How well do first-principles methods describe C7H6S5 (P-1)?

Volume
- calculated, r2SCAN+rVV10: 13.17 Å³/atom
- experiment: 13.97 Å³/atom (291 K, diffraction)